r²SCAN predicts that NaSb (space group P63/mmc) has a formation energy of 0.27 eV per atom. As measured, NaSb (P21/c) has a formation enthalpy of -66.2 kJ/mol (at 298 K).
PBEsol predicts that Pb3HfSn2S9 (space group Cmmm) has a formation energy of -0.44 eV per atom.
PBEsol gives ordered Cd0.2Hg0.8S0.2Te0.8 (space group Imm2) a formation energy of -0.21 eV per atom.
PBE gives Sn2TiNbO6 (space group P4/mmm) a formation energy of -2.09 eV per atom.
LAK predicts that Y2Sc2GaN5 (space group Cm) (remark: doubtful: it includes the strain energy of another functional's geometry) has a formation energy of -1.51 eV per atom.
optB88-vdW gives SiGe (space group C2/m) (remark: doubtful: it includes the strain energy of another functional's geometry) a formation energy of 0.04 eV per atom.
PBEsol predicts that ordered Ga0.5Al0.5N (space group P3m1) (P3m1 atomic arrangement with 12% mixed pairs) has a formation energy of -1.07 eV per atom.
PET-MAD-S 1.6 (machine-learned potential) gives PbZr3C2Ge2 (space group Cmm2) a formation energy of -0.01 eV per atom.
MACE-MPA-0 (machine-learned potential) gives AgZn (space group P4/mmm) (relaxed from Cmmm) (remark: doubtful) a formation energy of -0.05 eV per atom. In experiments on AgZn (β-brass (B2), Pm-3m), the formation enthalpy is -6.27 kJ/mol (298 K).
PBE predicts that ScFe6Ge6 (space group P6/mmm) (ferromagnetic configuration) has a formation energy of -0.28 eV per atom.
PBE predicts that BAl3C3 (space group P63/mmc) (remark: doubtful: it includes the strain energy of another functional's geometry) has a formation energy of 0.66 eV per atom.
PBE+D3(BJ) predicts that ZnIn2Se4 (space group Ama2) has a formation energy of -0.56 eV per atom.
AM05 predicts that WSiC2 (space group P3m1) has a formation energy of 0.23 eV per atom.
PET-MAD-S 1.6 (machine-learned potential) predicts that IrSeTe (space group Pmn21) has a formation energy of -0.29 eV per atom.
PET-MAD-S 1.6 (machine-learned potential) gives Cs2CdPbBr6 (space group Fm-3m) a formation energy of -1.60 eV per atom.
PBEsol predicts that Na4HgSb2 (space group R-3m) has a formation energy of -0.34 eV per atom.
PW91 gives V6PtSi (space group Pm-3) (remark: doubtful: it includes the strain energy of another functional's geometry) a formation energy of -0.44 eV per atom.
PBE predicts that HfIr3Rh3As4 (space group Amm2) has a formation energy of -0.34 eV per atom.
vdW-DF predicts that VAsCl (space group Amm2) (remark: doubtful: it includes the strain energy of another functional's geometry) has a formation energy of -0.59 eV per atom.
r²SCAN predicts that SrRuO3 (space group I4/mcm) has a formation energy of -2.08 eV per atom.
PBE predicts that ordered MoS1.5Te0.5 (space group P3m1) (remark: doubtful: it includes the strain energy of another functional's geometry) has a formation energy of -0.68 eV per atom.
PET-OMAD-S (machine-learned potential) gives hexagonal GeSb4Te7 (space group P-3m1) (remark: doubtful: it includes the strain energy of another functional's geometry) a formation energy of -0.12 eV per atom. Experiment gives it a formation enthalpy of -135.32 kJ/mol (layered tetradymite-like, 298 K, silver-saturated, extrapolated from 455-505 K, EMF of galvanic cells).
PET-OMat-S (machine-learned potential) predicts that TaMoTe4 (space group P-6m2) (remark: doubtful: it includes the strain energy of another functional's geometry) has a formation energy of -0.30 eV per atom.
optB88-vdW gives ScSbSe2Te (space group R3m) a formation energy of -0.88 eV per atom.
MACE-MPA-0 (machine-learned potential) predicts that ordered Sc0.25Ga0.25Al0.5N (space group Pm) has a formation energy of -1.23 eV per atom.
r2SCAN+rVV10 predicts that TiWO5 (space group I4mm) (remark: doubtful: it includes the strain energy of another functional's geometry) has a formation energy of -2.57 eV per atom.
RPBE predicts that TaSi2CGe2 (space group Cm) (remark: doubtful: it includes the strain energy of another functional's geometry) has a formation energy of 0.34 eV per atom.
r2SCAN+rVV10 gives Mg3HgTe4 (space group R3m) (remark: doubtful: it includes the strain energy of another functional's geometry) a formation energy of -0.80 eV per atom.
r²SCAN gives Cu2HgBr4 (space group I-42m) a formation energy of -0.54 eV per atom.
SevenNet-l3i5 (machine-learned potential) predicts that Ce2SnO6 (space group P-3m1) has a formation energy of -2.73 eV per atom.
PBEsol gives Ca2NbSnO6 (space group Pmm2) a formation energy of -2.52 eV per atom.
PBE predicts that HfTiGe2O8 (space group I-4) has a formation energy of -2.35 eV per atom.